Q: What does SevenNet-0 (machine-learned potential) give for InPdNi₃Gd (space group R3m)?
A: The enthalpy of formation is -0.5 eV per atom.

Task: estimate the vdW-DF3-opt2 result for AgMg₃Sr₄ (space group P4/mmm) (remark: doubtful: it includes the strain energy of another functional's geometry).
Answer: enthalpy of formation -0.1 eV per atom

Task: estimate the MACE-MPA-0 (machine-learned potential) result for CuAuAg3 (space group C2/c).
Answer: enthalpy of formation 0.0 eV per atom

Q: What does DFT-HSE06 give for W2Si (space group P-31m) (remark: doubtful: it includes the strain energy of another functional's geometry)?
A: The enthalpy of formation is 0.6 eV per atom.

Q: What does BEEF-vdW give for Ga₇Te₁₀ (space group R32) (remark: doubtful: it includes the strain energy of another functional's geometry)?
A: The enthalpy of formation is -0.3 eV per atom.
Experimentally, it has a formation enthalpy of -958 kJ/mol (relying on a tabulated enthalpy of Ga₂Te₃, at 298 K, by the electromotive force method).

Task: estimate the MACE-MPA-0 (machine-learned potential) result for Cd₅STe₂Se₂ (space group C2/m).
Answer: enthalpy of formation -0.4 eV per atom

Q: What does TM give for a sheet of TiMn2S6 (space group C2/m) (1 layer) (remark: doubtful: it includes the strain energy of another functional's geometry)?
A: The enthalpy of formation is -0.9 eV per atom.

Q: What does SevenNet-l3i5 (machine-learned potential) give for Cd₂K₂STeSe (space group Cm)?
A: The enthalpy of formation is -0.9 eV per atom.

Q: What does OFR2 give for ScY₂Mg₃ (space group P4/mmm) (remark: doubtful: it includes the strain energy of another functional's geometry)?
A: The enthalpy of formation is -0.1 eV per atom.

Q: What does DFT-HSE06 give for BiLiSrTe₃ (space group P2₁/m)?
A: The enthalpy of formation is -1.0 eV per atom.

Q: What does DFT-PBEsol give for Ba₅S₄Te (space group Immm)?
A: The enthalpy of formation is -2.0 eV per atom.

Task: estimate the PET-OMAD-S (machine-learned potential) result for PtSnS₂Se₂ (space group C2) (remark: doubtful: it relaxed to a cell whose proportions differ from the given one's by over 8%).
Answer: enthalpy of formation -0.2 eV per atom

Task: estimate the DFT-HSE06 result for Cd4HgSeTe4 (space group Cm).
Answer: enthalpy of formation -0.6 eV per atom

Task: estimate the PBEsol+D3(BJ) result for Cu4SiGeTe6 (space group Cm) (remark: doubtful: it includes the strain energy of another functional's geometry).
Answer: enthalpy of formation 0.0 eV per atom

Q: What does vdW-DF-cx give for W₂V₂B₃C (space group Cm) (remark: doubtful: it includes the strain energy of another functional's geometry)?
A: The enthalpy of formation is -0.5 eV per atom.

Task: estimate the DFT-r2SCAN result for SrAuP (space group P213).
Answer: enthalpy of formation -0.9 eV per atom

Q: What does vdW-DF2 give for GaIn₃P₂Sb₂ (space group R3m) (remark: doubtful: it includes the strain energy of another functional's geometry)?
A: The enthalpy of formation is -0.1 eV per atom.

Task: estimate the rVV10 result for AgCoCl3 (space group Cmc21) (remark: not the ground state).
Answer: enthalpy of formation -0.7 eV per atom

Q: What does MS1 give for Mg₆SeS₅ (space group Pm)?
A: The enthalpy of formation is -1.5 eV per atom.

Task: estimate the PET-OMAD-S (machine-learned potential) result for scandium monotelluride (space group P4/nmm).
Answer: enthalpy of formation -1.2 eV per atom

Q: What does DFT-PBEsol give for GaAu₅CaGe (space group Imm2)?
A: The enthalpy of formation is -0.3 eV per atom.

Q: What does MACE-MPA-0 (machine-learned potential) give for Co₂Pt₅Fe₃ (space group P2/m)?
A: The enthalpy of formation is -0.2 eV per atom.

Q: What does PET-OMAD-S (machine-learned potential) give for Ir₃VTi₂ (space group P4/mmm)?
A: The enthalpy of formation is -0.7 eV per atom.

Q: What does vdW-DF-cx give for BaCaLaN2 (space group P2/m) (remark: doubtful: it includes the strain energy of another functional's geometry)?
A: The enthalpy of formation is -1.2 eV per atom.

Q: What does DFT-r2SCAN give for SnAgBaNaSe₄ (space group I-4)?
A: The enthalpy of formation is -1.1 eV per atom.

Task: estimate the SevenNet-0 (machine-learned potential) result for Sn₆B₃O₉BrCl₂ (space group R3).
Answer: enthalpy of formation -1.7 eV per atom

Task: estimate the DFT-r2SCAN result for Ba3Ag4Sn2 (space group C2/m).
Answer: enthalpy of formation -0.4 eV per atom

Q: What does r²SCAN+D3(BJ) give for a sheet of TiGeTe4 (space group Cmc21) (1 layer)?
A: The enthalpy of formation is -0.3 eV per atom.

Q: What does DFT-PBEsol give for Pd₃CuCo₁₂ (space group P-6m2)?
A: The enthalpy of formation is 0.1 eV per atom.

Q: What does DFT-r2SCAN give for scandium monoxide (space group R-3m)?
A: The enthalpy of formation is -3.1 eV per atom.

Task: estimate the DFT-PBEsol result for Al5Sb3Se3 (space group Pmm2).
Answer: enthalpy of formation -0.4 eV per atom

Task: estimate the DFT-r2SCAN result for Mg2Zn3Ga4 (space group Fmmm).
Answer: enthalpy of formation 0.0 eV per atom